Simulation summary

When YScN2 (P4/mmm, No. 123) is calculated with MACE-MPA-0 (machine-learned potential), the lowest zone-centre optic mode frequency (negative when imaginary) is -81.63 1/cm.
We ran r²SCAN+rVV10 on body-centered cubic Ir and found that its D(E) averaged from about 0.2 eV below to about 0.2 eV above EF is 1.065 states/eV per atom, its Fermi-surface average of vF is 5.828 10⁵ m/s, its DOS spin polarization near EF is -27.47 %, its maximum site-projected spin moment is 0.775 μ_B and its E − E_fcc is 626.6 meV atom⁻¹.
When TiMoS2Se2 (P3m1, No. 156) (+1.5% [11-20] uniaxial strain) is calculated with PBE+D3(BJ) (remark: doubtful: the average over energy may be far from the value at the Fermi level itself, and can even change the other way), the D(E) averaged from about 0.4 eV below to about 0.4 eV above EF is 0.287 states/eV per atom.
When HfO2 (P42/mnm) (on the lattice of TiO2) is calculated with DFT-PBE, the hole effective mass (harmonic mean over directions) is 1.735 m0.
We ran DFT-r2SCAN on MgCdZn4O6 (P2/m, No. 10) and found that its minimum distance from Mg to its nearest neighbors is 2.153 Å and its maximum first-shell bond length around magnesium is 2.178 Å.
As measured, unstrained HgBa2CuO4 (P4/mmm) has a = 3.883, c = 9.513 Å (oxygen content 4+δ). We ran DFT-PBEsol on HgBa2CuO4 (P4/mmm) (+1% uniaxial strain along [100]) and found that its unit-cell parameter c is 9.553 Å, its theoretical density is 6.976 g/cm3, its mean NN distance is 2.138 Å, its minimum distance from Ba to its nearest neighbors is 2.693 Å and its maximum first-shell bond length around barium is 2.891 Å.
When GaAlP2 (P-4m2, No. 115) is calculated with DFT (LDA) (remark: without LO-TO splitting), the top zone-centre optical mode is 443 1/cm.
When a 2D sheet of Zr2S3Se (in-plane εxx = εyy = -0.8%) is calculated with LDA+SOC, the CBM depth below vacuum is 6.03 eV.
We ran DFT-PBE on Zr3Ge3N8 (R-3m, No. 166) and found that its unit cell dimension a is 6.137 Å, its unit-cell parameter c is 15.56 Å, its theoretical density is 5.925 g/cm3 and its mean NN distance is 2.054 Å.
When Zr3P2S3 (P-62m) (-1.5% uniaxial strain along [0001], other dimensions held) is calculated with LAK, the computed bandgap energy is 0.00 eV.
We ran DFT-PBE on HfZrTiN3 (C2/m, No. 12) and found that its D(E) averaged from about 0.4 eV below to about 0.4 eV above EF is 0.321 states/eV per atom.
We ran PBEsol+SOC on Mg3Cd (Pm-3m) and found that its D(E) averaged from about 0.2 eV below to about 0.2 eV above EF is 0.412 states/eV per atom and its Fermi-surface average of vF is 10.27 10⁵ m/s.
We ran PET-MAD-S 1.6 (machine-learned potential) on GaAl2As3 (P3m1, No. 156) and found that its volume per atom is 22.9 Å^3/atom.
When RuWTi2O8 (Cm, No. 8) is calculated with DFT-r2SCAN, the E_form is -2.47 eV per atom.
We ran DFT-r2SCAN on HfTi3Si2Ge2 (Pm, No. 6) and found that its D(E) averaged from about 0.2 eV below to about 0.2 eV above EF is 0.260 states/eV per atom.
We ran PET-MAD-S 1.6+D3(BJ) (machine-learned potential) on KNbS3 (R3m, No. 160) (+0.75% [0001] uniaxial strain) and found that its volume per atom is 23.4 Å^3/atom.
We ran DFT-PBE on HfZr3N4 (Cmmm, No. 65) (+1.6% (010) biaxial strain) and found that its volume per atom is 12.3 Å^3/atom.
We ran PET-OMat-S (machine-learned potential) on CuHfTiBi3 (Pmm2, No. 25) and found that its G_VRH is 34.27 GPa, its VRH-averaged elastic modulus E is 88.94 GPa, its VRH Poisson's ratio is 0.298, its aggregate compressional wave velocity VP is 3.279 km s⁻¹, its polycrystalline shear wave velocity is 1.760 km s⁻¹ and its Debye temperature from elastic wave velocities is 205.9 K.
We ran DFT-PBE on Ni3Ag3Sn2 (P4mm, No. 99) (P = 10 GPa) and found that its unit cell dimension a is 3.135 Å, its unit-cell parameter c is 12.25 Å, its theoretical density is 10.17 g/cm3 and its mean NN distance is 2.648 Å.
When MgHgB4C4 (P2/m) (on the lattice of MgCdB4C4) is calculated with DFT-PBE, the mean NN distance is 1.757 Å and the ⟨d⟩ from the Hg site to its 14 NNs is 2.715 Å.
In experiments on RuTe2 (Pnnm), a = 5.292, b = 6.404, c = 4.012 Å (on the paper's own axes). In experiments on unstrained RuTe2 (pyrite, Pa-3), the density is 9.066 g/cm³. We ran DFT-PBE on orthorhombic RuTe2 (+1.2% [100] uniaxial strain) and found that its unit cell dimension a is 5.429 Å, its unit cell dimension b is 6.475 Å, its unit-cell parameter c is 4.061 Å, its theoretical density is 8.286 g/cm3, its mean NN distance is 2.662 Å and its minimum distance from Te to its nearest neighbors is 2.662 Å.
When NiO (Fm-3m) is measured, the volume is 9.12 Å³/atom (diffraction). We ran DFT-PBEsol on NiO (Fm-3m, No. 225) (remark: not the ground state) and found that its volume per atom is 8.6 Å^3/atom.
We ran CHGNet 0.3.0 (machine-learned potential) on TaSbV2O10 (Pm, No. 6) and found that its lowest zone-centre optic mode frequency (negative when imaginary) is -110.9 1/cm.
When a 2D sheet of PbS is calculated with PBE+SOC, the computed Eg^dir is 1.361 eV.
We ran DFT-PBEsol on TaSiCSn (Pmm2, No. 25) (remark: doubtful) and found that its Fermi-surface average of vF is 3.823 10⁵ m/s.
When KScTi2O6 (Amm2, No. 38) is calculated with SevenNet-l3i5 (machine-learned potential), the volume per atom is 12.4 Å^3/atom.
When ZnHgSSe (R3m, No. 160) (-2% [11-20] uniaxial strain) is calculated with DFT-PBEsol, the unit cell dimension a is 4.080 Å, the unit-cell parameter c is 20.04 Å, the theoretical density is 6.601 g/cm3, the mean NN distance is 2.398 Å, the minimum distance from Zn to its nearest neighbors is 2.304 Å and the maximum first-shell bond length around zinc is 2.474 Å.
When MgCd4Te5 (Imm2) is calculated with DFT-PBE, the E_form is -0.54 eV per atom.
When VWC2 (Pmm2, No. 25) is calculated with DFT-PBEsol, the lowest zone-centre optic mode frequency (negative when imaginary) is 211.5 1/cm.
When Pt2Se3Te (P3m1, No. 156) (-1.6% (0001) biaxial strain) is calculated with DFT (LDA), the D(E) averaged from about 0.2 eV below to about 0.2 eV above EF is 0.548 states/eV per atom.
When HgTl2Te4 (I-4, No. 82) is calculated with PET-OMAD-S (machine-learned potential) (remark: without LO-TO splitting), the top zone-centre optical mode is 144 1/cm.
When NiSi2 (Fm-3m) (+3% biaxial strain in the (001) plane, other dimensions held) is calculated with PET-MAD-S 1.6 (machine-learned potential) (remark: without LO-TO splitting), the top zone-centre optical mode is 313 1/cm.